Simulation summary

Within vdW-DF-cx, ordered Zn0.8Cd0.2S0.6Se0.4 in I4mm is found to have an energy of formation of -0.65 eV/atom. Be2Mg2Se3Te in R3m (+2% uniaxial strain along [1-100]) was studied in PBEsol, where its energy relative to the unstrained cell equals 1.754 meV/atom and its uniaxial stress, positive in tension equals 1.226 GPa. Within r²SCAN, ordered Ni2Ge0.5Si0.5 in P4mm is found to have a density of states within about 0.2 eV of the Fermi level of 0.234 states/eV per atom, a Drude plasma energy (mean over directions) of 3.172 eV, a Drude plasma energy (in the basal plane) of 3.284 eV, a Drude plasma energy (along c) of 2.936 eV, a resistivity times mean free path, ρλ (mean over directions) of 26.29 10⁻¹⁶ Ω m² and a resistivity times mean free path, ρλ (in the basal plane) of 23.83 10⁻¹⁶ Ω m². Within OFR2, MoZn2Al in P4/mmm is found to have a volume of 14.1 Å³/atom. BeAg2GeTe3Se in P1 (biaxially strained by +3% in the (001) plane, cell otherwise fixed) was studied in r²SCAN, where its energy relative to the unstrained cell equals 15.58 meV/atom and its mean in-plane stress, positive in tension equals 2.845 GPa. Within rVV10, HfSn2S5Se in Cm (-4.5% uniaxial strain along [001], other dimensions held) is found to have a lowest optical phonon at the zone centre (negative if imaginary) of 34.14 cm⁻¹. ScInS3 in Cmc21 was studied in PET-OMat-S+D3(BJ) (machine-learned potential), where its energy of formation equals -1.32 eV/atom. Within HSE06, KLi2Sb in Amm2 is found to have a calculated smallest direct gap of 1.200 eV. ordered Ba0.5Ca0.5ZnGa in P-3m1 was studied in PBEsol+D3(BJ), where its density of states within about 0.2 eV of the Fermi level equals 0.440 states/eV per atom. Al5As3Se3 in Pmm2 was studied in PBEsol, where its elastic Debye temperature equals 302.2 K. Within HISS, BaMn2Bi2 in I4/mmm (at 2 GPa) is found to have a volume of 29.6 Å³/atom. CuGeNO in Pmc21 was studied in r²SCAN+D3(BJ)-ATM (remark: doubtful), where its hole mass (harmonic mean over directions) equals 1.138 m_e. Ca3Fe2PbO9 in P-3m1 was studied in r²SCAN+rVV10, where its volume equals 12.4 Å³/atom. HfTa2WC4 in Pmm2 was studied in PET-OMAD-S (machine-learned potential), where its lowest optical phonon at the zone centre (negative if imaginary) equals 41.55 cm⁻¹. YTlSe2 in P63/mmc was studied in PBEsol, where its calculated smallest direct gap equals 2.003 eV. tungsten dinitride in P-6m2 (biaxially strained by +1.2% in the (10-10) plane) was studied in r²SCAN, where its energy relative to the unstrained cell equals 7.503 meV/atom and its mean in-plane stress, positive in tension equals 10.33 GPa. Within PET-OMat-S (machine-learned potential), MgPb2SnS4 in P2/m (uniaxial ε_[100] = +2.4%, ε_⊥ = 0) is found to have an energy relative to the unstrained cell of 3.662 meV/atom and a uniaxial stress, positive in tension of 1.971 GPa. ZrNbMo2N4 in Pmm2 was studied in PET-OMat-S (machine-learned potential), where its volume equals 10.7 Å³/atom. Within PBEsol, ordered MgS0.5Te0.5 in P3m1 (biaxially strained by +1.5% in the (0001) plane) is found to have a volume of 27.9 Å³/atom. CuC2N2Se2 in P-1 (same cell size and shape as CuC2N2S2) was studied in rVV10, where its largest spin moment on one atom equals 0.408 μB. Within MS2, KLiSnS2 in C2/m is found to have a mean electron mass of 0.35 m_e. Within GW (G0W0 from r²SCAN), InGaAlSb3 in C2221 is found to have a calculated band gap of 1.12 eV. Experimentally, Rh (Fm-3m) has a longitudinal speed of sound of 6194 m/s, or 6.194 km/s (fcc), a transverse speed of sound of 3470 m/s and a Debye temperature of 512 K (compiled low-temperature limit). elemental rhodium in Fm-3m was studied in PET-OMAD-S (machine-learned potential), where its longitudinal speed of sound in a polycrystal equals 6.355 km/s, its transverse speed of sound in a polycrystal equals 3.745 km/s and its elastic Debye temperature equals 519.2 K. Within PBEsol, WRu5N3 in P3m1 is found to have a calculated band gap of 0.00 eV. Within HSE06, CaNi2Zn2 in I4/mmm is found to have an energy of formation of -0.16 eV/atom. Within r²SCAN, Ba2Au4ZnGaIn2 in C222 is found to have a volume of 24.7 Å³/atom. Within LDA, ordered Ba0.5Sr0.5FeO3 in Fm-3m is found to have a density of states within about 0.4 eV of the Fermi level of 0.253 states/eV per atom, a spin polarisation near the Fermi level of -27.79 % and a largest spin moment on one atom of 2.514 μB. CsSnTe2S in P1 was studied in PBEsol, where its mean electron mass equals 0.27 m_e. WPt4Al3 in P4/mmm was studied in r²SCAN, where its density of states within about 0.2 eV of the Fermi level equals 0.501 states/eV per atom. Au2GeO3 in Cc was studied in optB88-vdW, where its volume equals 15.7 Å³/atom. Within PBEsol, calcium wolframate in I41/a (strained +2.25% in shear between [001] and [110]) is found to have an energy relative to the unstrained cell of 0.591 meV/atom and a shear stress of 0.658 GPa. BaMgAl2Si in Imm2 was studied in r²SCAN, where its density of states within about 0.2 eV of the Fermi level equals 0.256 states/eV per atom.